| compound | space group | system | functional | result | measured |
|---|---|---|---|---|---|
| Au4Al | P-421c | - | DFT-r2SCAN | calculated band gap 0.0 eV | Au4Al (cubic): band gap 0 eV (metallic, no gap) |
| CdSiN2 | Pna21 | - | DFT-r2SCAN | formation energy -0.7 eV per atom | - |
| CsMg4Bi3 | P4/mmm | - | DFT-PBE | calculated band gap 0.7 eV | - |
| Cs2ZrF6 | P-3m1 | - | DFT-HSE06 | formation energy -3.6 eV per atom | - |
| Hf3Co | I-42m | - | DFT-r2SCAN | magnetic moment 0.1 μB per atom | - |
| Ba2Bi2O2Te3 | C2/m | - | r2SCAN+rVV10 | shear modulus 21 GPa; Young's modulus 54 GPa | - |
| Sr2MgP2 | Ibam | - | DFT-HSE06 | formation energy -1.1 eV per atom | - |
| Mg2NiF7 | P-1 | - | r2SCAN+U | density 3.63 g/cm³; energy above competing phases 40 meV/atom | - |
| cubic K3AlF6 | - | start: r²SCAN | G₀W₀@r2SCAN | least direct gap by G0W0 from r2SCAN 11.52 eV; excess of the least direct gap over the band gap by G0W0 from r2SCAN 0.00 eV | - |
| Sr2Zn2Sb3As | I4mm | - | r2SCAN+rVV10 | calculated band gap 0.0 eV | - |
| ScAlN2 | R-3m | - | r2SCAN+rVV10 | volume 10 Å³ per atom | - |
| Mn2O(OH)Br2 | Pm | - | r2SCAN+rVV10 | largest atomic moment 3.96 μB; magnetisation 0.00 T; lead of parallel spins over the best other order -34 meV per magnetic atom | - |
| KCrVO6 | P-1 | - | r2SCAN+U | formation energy -2.0 eV per atom | - |
| YTh2Mg3 | P-3m1 | - | DFT-r2SCAN | formation energy 0.0 eV per atom | - |
| Y2Ni2In | P4/mbm | - | DFT-r2SCAN | formation energy -0.5 eV per atom | - |
| EuBi(BO3)2 | R-3 | - | DFT-r2SCAN | density 6.18 g/cm³; energy above competing phases 39 meV/atom; cohesive energy 5.85 eV/atom | - |
| BaFe2O4 | P6322 | - | r2SCAN+U | largest altermagnetic splitting 0.05 eV; lead of the best altermagnetic order over the best other 73.2 meV per magnetic atom | - |
| BiPdO2Br | I4mm | - | r2SCAN+rVV10 | formation energy -0.8 eV per atom | - |
| Ca3Mn4Sc2O11 | Cm | element: Mn | PBEsol+U+V (U and V by linear response) | largest moment of an atom by PBEsol+U+V 4.17 μB | - |
| ZnMn2(BO3)2 | P21212 | - | DFT-r2SCAN | calculated least direct gap 2.45 eV | - |
| Ta3WSiTe4 | C2/m | - | r2SCAN+rVV10 | formation energy -0.5 eV per atom | - |
| Ba2MnReO6 | Fm-3m | - | DFT-PBE | formation energy -2.2 eV per atom | - |
| K2CuAuCl6 | P21 | - | r2SCAN+rVV10 | largest atomic moment 0.53 μB; magnetisation 0.00 T | - |
| orthorhombic BaH2 | - | - | GW (G₀W₀@HSE06) | calculated band gap 5.1 eV | - |
| Ru2SnGe2 | P-4c2 | - | DFT-r2SCAN | density 9.21 g/cm³; energy above competing phases 22 meV/atom; cohesive energy 4.97 eV/atom | - |
| ZrCuSi2 | P4/nmm | - | DFT-r2SCAN | density 5.66 g/cm³; energy above competing phases 23 meV/atom; cohesive energy 5.27 eV/atom; states at Fermi level 0.36 per eV per atom | - |
| LiTiIrO4 | Imma | - | DFT-r2SCAN | magnetic moment 0.0 μB per atom | - |
| CoNi3Be4 | P4/mmm | - | DFT-r2SCAN | volume 9 Å³ per atom | - |
| Ba2FeWO6 | P-6m2 | - | r2SCAN+U | volume 14 Å³ per atom | Ba2FeWO6 (I4/mmm): volume 13.38 Å³/atom (diffraction) |
| Ca3Cu2O4Cl2 | I4/mmm | - | DFT-r2SCAN | density 4.00 g/cm³; energy above competing phases -6 meV/atom; cohesive energy 4.77 eV/atom | - |
| tetragonal MgTi2O4 | - | - | DFT-r2SCAN | formation energy -3.1 eV per atom | - |
| ThMn2Ni2Cu | P6/mmm | - | DFT-PBE | density 9.46 g/cm³; energy above competing phases 105 meV/atom; cohesive energy 4.66 eV/atom; states at Fermi level 0.63 per eV per atom | - |